compound, symmetry, system, theory, remark, result, lab value
CrAgSeTe, #160, at a pressure of 2 GPa, PBEsol, -, mean density of states in a window of roughly ±0.2 eV centred on E_F 0.422 states/eV per atom; average v_F 3.695 10⁵ m/s; spin polarization around the Fermi energy 97.03 %; largest atomic spin magnetic moment 3.068 μB, -
Al2NP, P-6m2, -, MACE-MPA-0+D3(BJ) (machine-learned potential), -, volume per atom 15.7 Å³/atom, -
TiBiSc2O6 (titanium bismuth scandium oxide), #155, with the lattice vectors of TiYSc2O6, SCAN, doubtful, mean density of states in a window of roughly ±0.2 eV centred on E_F 0.189 states/eV per atom; spin polarization around the Fermi energy 69.04 %, -
ZrNbN2 (zirconium niobium nitride), #123, under biaxial strain of +1.2% in the (001) plane, PW91, -, mean density of states in a window of roughly ±0.2 eV centred on E_F 0.472 states/eV per atom; mean in-plane stress (negative in compression) 6.970 GPa, -
InBNSb, #156, under biaxial strain of +1.2% in the (0001) plane, r2SCAN+SOC, -, mean density of states in a window of roughly ±0.2 eV centred on E_F 0.112 states/eV per atom, -
alpha-germanium telluride, #160, at a pressure of 4.5 GPa, SevenNet-l3i5 (machine-learned potential), -, lowest zone-center optical phonon frequency (negative if imaginary) 43.16 cm^-1, -
intermetallic MoPt5, #8, under biaxial strain of +3% in the (001) plane, LDA, -, mean density of states in a window of roughly ±0.2 eV centred on E_F 0.931 states/eV per atom; energy relative to the unstrained structure 23.97 meV/atom; mean in-plane stress (negative in compression) 7.995 GPa, -
ZrSiC2, #160, uniaxial [0001] strain of +1.5%, WC, -, volume per atom 13.2 Å³/atom, -
Ni, Fm-3m, -, optB88-vdW, -, volume per atom 10.8 Å³/atom, "volume = 10.94 Å³/atom (293 K, diffraction)"
intermetallic MgSnBi2, #160, -, LDA, -, average v_F 4.147 10⁵ m/s, -
Ga2AlN3 (gallium aluminum nitride), #186, under biaxial strain of -3% in the (10-10) plane, HSE06@PBE, -, calculated lowest direct band-gap energy E_dir 4.061 eV, "Ga2AlN3 (alloy, P63mc): band gap = 4.09 eV (film, photoluminescence peak)"
Au2BiGaO4, P-3m1, -, PBEsol, -, bulk modulus B 118 GPa, -
NiSi (nickel monosilicide), #59, -, PBE, -, formation energy per atom -0.46 eV per atom, NiSi (Pnma): formation enthalpy = -20.6 kcal/mol (298 K)
CrMnO4, Cmmm, -2.25% uniaxial strain along [100], PBE, -, calculated band gap 0.00 eV, -
MgO (magnesium oxide), #186, with the lattice vectors of ZnO, PBE, -, elastic constant C33 203.6 GPa; elastic constant C44 43.50 GPa; Poisson's ratio ν_H in the Hill approximation 0.310; longitudinal acoustic velocity (polycrystalline average) 8.073 km/s; shear sound speed (polycrystalline) 4.236 km/s; Θ_D (elastic) 610.7 K, "MgO (phase not stated): Poisson's ratio = 0.18 (zero pressure); unstrained MgO (Fm-3m): longitudinal speed of sound = 9.692 km/s; unstrained MgO (periclase, Fm-3m): Debye temperature = 941 K (single crystal, 298 K, from elastic constants); unstrained MgO (rock salt, Fm-3m): transverse speed of sound = 6.039 km/s (293 K, Hill average of single-crystal constants, resonance)"
WMoN2, Pmm2, +2% uniaxial strain along [100], r2SCAN, "doubtful: the average over energy may be far from the value at the Fermi level itself, and can even change the other way", mean density of states in a window of roughly ±0.2 eV centred on E_F 0.525 states/eV per atom, -
Nd2NiO4 (neodymium nickel oxide), #139, under biaxial strain of -2% in the (110) plane, PBEsol, -, mean density of states in a window of roughly ±0.2 eV centred on E_F 1.833 states/eV per atom; spin polarization around the Fermi energy 91.34 %; largest atomic spin magnetic moment 2.656 μB; energy relative to the unstrained structure 10.90 meV/atom; mean in-plane stress (negative in compression) -6.795 GPa, "Nd2NiO4 (P42/ncm): ordered moment = 3.2 μB (for Nd, at 1.5 K, by neutron diffraction, on a polycrystal)"
ordered Zn0.5Cd0.5Se0.5Te0.5, #156, "+2% biaxial strain in (11-20), no Poisson relaxation", Stillinger-Weber (force field), -, energy relative to the unstrained structure 8.768 meV/atom; mean in-plane stress (negative in compression) 2.423 GPa, -
intermetallic HfTi8, #38, under biaxial strain of +2% in the (001) plane, PBEsol, -, maximum distance from Hf to its first-shell neighbors 3.055 Å; perpendicular strain ε_⊥ along the (001) normal -1.366 %, -
MgNiFe4O8 (magnesium nickel iron oxide), #216, -, PBEsol, -, largest atomic spin magnetic moment 1.133 μB, -
AlGaNSb, #156, -, PET-OMat-S (machine-learned potential), -, volume per atom 19.5 Å³/atom, -
ordered Sn0.25Si0.75O2, #12, -, PBEsol, -, calculated band gap 3.60 eV, -
ordered Sn0.2Si0.8C, #156, -, GFN1-xTB (tight binding), -, elastic constant C13 81.99 GPa; elastic constant C33 422.6 GPa; elastic constant C44 92.20 GPa, -
WTiO4 (tungsten titanium oxide), #65, uniaxial [001] strain of -1.2%, PET-OMat-S (machine-learned potential), doubtful: it relaxed to a cell whose proportions differ from the given one's by over 8%, volume per atom 11.5 Å³/atom, -
Ge13Si, R3m, +1.5% biaxial strain in the (10-10) plane, PBEsol0, -, calculated band gap 1.07 eV, -
ordered Hf0.25Zr0.5Ti0.25N, #25, -, r2SCAN, -, formation energy per atom -1.90 eV per atom, -
Ni22InB6 (nickel indium boride), #216, -, PBE, -, net magnetization 0.01 μB per atom, -
AgI (silver iodide), #225, -, GW (G0W0 from PBE), -, calculated lowest direct band-gap energy E_dir 3.289 eV, AgI (P63mc): band gap = 2.8 eV
ordered MoS1.5Te0.5, #156, uniaxial [0001] strain of +1.5%, PET-OMat-S+D3(BJ) (machine-learned potential), without LO-TO splitting, highest optical phonon frequency at Γ 449 cm^-1, -
B2 ZnAu, -, -, PBEsol, -, volume per atom 15.4 Å³/atom, volume = 15.48 Å³/atom (diffraction)
SnGeO4, Cmmm, -1.5% uniaxial strain along [010], PBE, -, volume per atom 11.0 Å³/atom, -
cubic perovskite calcium zirconate, -, -, GW (G0W0 from PBE), -, calculated band gap 4.95 eV, -